DFT results

Q: What does r²SCAN give for the (110) surface of ordered CdS<sub>0.5</sub>Se<sub>0.5</sub> (space group I-42d) (8.4 Å film)?
A: The calculated electronic band gap is 1.9 eV.

Task: estimate the HSEsol result for iron(II) niobate (space group C2/m).
Answer: calculated electronic band gap 2.8 eV
Experimentally, FeNb2O6 (columbite, Pbcn) has an optical gap of 2.08 eV (Fe2+ to Nb5+ charge-transfer transition).

Q: What does HSE06 give for SrPbPt2F12 (space group R-3m)?
A: The calculated electronic band gap is 4.3 eV.

Q: What does PBEsol give for monoclinic gallium sesquisulfide (space group Cc)?
A: The calculated electronic band gap is 1.8 eV.
Experimentally, it has a band gap of 3.4 eV.

Task: estimate the r²SCAN result for the (11-20) surface of La<sub>2</sub>Rh (space group R-3m) (4.2 Å film).
Answer: calculated electronic band gap 0.0 eV

Task: estimate the HISS result for the (100) surface of Zn2GaNO2 (space group Cmc21) (9.6 Å film).
Answer: calculated electronic band gap 3.7 eV

Task: estimate the HISS result for MnRe<sub>5</sub>Cd<sub>2</sub>Ge<sub>4</sub> (space group Cmmm) (remark: not the ground state).
Answer: calculated electronic band gap 0.0 eV

Task: estimate the HISS+SOC result for a (010) film of Tl2Se5 (about 12 Å thick).
Answer: calculated electronic band gap 0.9 eV

Q: What does HSE06 give for the (11-20) surface of LiAuH<sub>2</sub> (space group R-3m) (14.1 Å film) (remark: doubtful: the k-points may have missed a band edge, or a crossing of bands)?
A: The calculated electronic band gap is 1.5 eV.

Task: estimate the HSE06 result for BaCoGe (space group P4/nmm).
Answer: calculated electronic band gap 0.0 eV

Q: What does HSE06 give for the (110) surface of PtAuAgZn (space group P4mm) (6.1 Å film)?
A: The calculated electronic band gap is 0.0 eV.

Q: What does mBEEF give for the (010) surface of MgCdZnTe<sub>3</sub> (space group Cm) (6.7 Å film)?
A: The calculated electronic band gap is 2.4 eV.

Task: estimate the HSE06 result for a (001) film of WMoIrAg (about 10 Å thick (on the ordered crystal's own axes)).
Answer: calculated electronic band gap 0.0 eV

Q: What does evGW0@r2SCAN give for K2Pt (space group Fm-3m)?
A: The calculated electronic band gap is 2.4 eV.

Q: What does sX-LDA give for the (010) surface of α-PbO2-type magnesium fluoride (11.1 Å film)?
A: The calculated electronic band gap is 8.8 eV.
Experimentally, bulk MgF2 (P42/mnm) has a band gap of 12.4 eV (reflectance).

Task: estimate the PBEsol result for the (10-10) surface of MnAl6Si2 (space group P-62m) (17.7 Å film).
Answer: calculated electronic band gap 0.0 eV